Computed values

| Formula | Space group | Case | experimental value | Method | Remark | Mean electron effective mass [electron masses] |
|---|---|---|---|---|---|---|
| Cd3Zn2Se2Te3 | R3m | +2.25% shear deformation between [1-100] and [0001] | - | PBEsol | - | 0.06 |
| Cd2Zn4S3Se3 | P3m1 | - | - | r2SCAN | - | 0.15 |
| wurtzite InP | - | - | InP (P63mc): electron mass 0.078 m_e (nanostructure, along c, magneto-photoluminescence up to 29 T) | PBEsol | - | 0.05 |
| SrCdH4F8 | F222 | - | - | HSE06 | - | 0.63 |
| C18H4F4N4S4 | P-1 | under 4.5 GPa | - | r²SCAN+D3(BJ) | - | 1.40 |
| MgAlInSiO6 | R3 | - | - | BEEF-vdW | - | 0.35 |
| MgHgZnTe3 | Imm2 | +3.6% shear deformation between [010] and [001] | - | MS-B86bl | - | 0.08 |
| Ruddlesden-Popper Sr2TiO4 | - | +1.5% equibiaxial strain in (001), other strain components zero | - | PBEsol | doubtful | 0.61 |
| Kr | Fm-3m | under 1.5 GPa | Kr (solid, Fm-3m) at ambient pressure: electron mass 0.5 m_e (from Wannier series of methyl iodide impurity, impurity absorption spectra) | revTPSS | - | 0.43 |
| Ga3Se2S | P3m1 | biaxially strained by -0.75% in the (0001) plane | - | MS2 | - | 0.24 |
| Zn4SSe2Te | Pmm2 | under 2 GPa | - | r2SCAN | - | 0.14 |
| Cd3Pb2Se5 | Imm2 | - | - | r2SCAN | - | 0.58 |
| C6H4BBrO2 | C2/c | - | - | r²SCAN+D3(BJ) | - | 1.65 |
| In2CS | I-42d | - | - | PBEsol+D3 | - | 0.08 |
| CBr4 | Fdd2 | - | - | r²SCAN+D3(BJ) | - | 1.42 |
| Y2Se3 | P-3m1 | +2.25% shear strain between [1-100] and [0001] | - | PBEsol | doubtful | 0.37 |
| In2Al4As5Sb | P3m1 | - | - | r2SCAN | - | 0.08 |
| RuF2Br2 | Cmmm | - | - | r²SCAN+rVV10 | not the ground state | 1.98 |
| Zr2Pt2GaBi | I-42d | biaxially strained by +2% in the (110) plane | - | r2SCAN | - | 0.82 |
| Sr3Ga3Ge2NbO14 | P321 | - | - | r2SCAN | - | 0.70 |
| C8H2Cl4O4 | C2/m | under 6 GPa | - | r²SCAN+rVV10 | doubtful | 1.92 |
| YGeTaO6 | P4_2nm | - | - | mBJ | doubtful | 2.01 |
| CsH | Pm-3m | biaxially strained by +1% in the (111) plane | - | r2SCAN | - | 0.41 |
| C30H12O4 | P-1 | at 6 GPa | - | non-SCC DFTB+LJ (tight binding) | doubtful | 3.44 |
| CdP2 | Pna21 | at 1 GPa | - | PBEsol | - | 0.50 |
| In2O3 | C2/m | - | In2O3 (cubic, Ia-3): electron mass 0.3 m_e | PBEsol | - | 0.12 |
| CS2 | Pbcn | under 1 GPa | - | HISS | - | 1.11 |
| Zn6S2Te3Se | P1 | under 4 GPa | - | GLLB-SC | - | 0.14 |
| C7H7ClO4 | P-1 | under 0.5 GPa | - | LDA | doubtful | 6.78 |
| MgCoC4N4Se4 | I-4 | - | - | PBEsol | - | 2.04 |
| ordered Sc0.5Al0.5N | C2/m | lattice fixed to that of InAlN2 | - | PBEsol | - | 0.37 |
| C8H2F4Se4 | C2/m | under 4.5 GPa | - | LDA | - | 1.70 |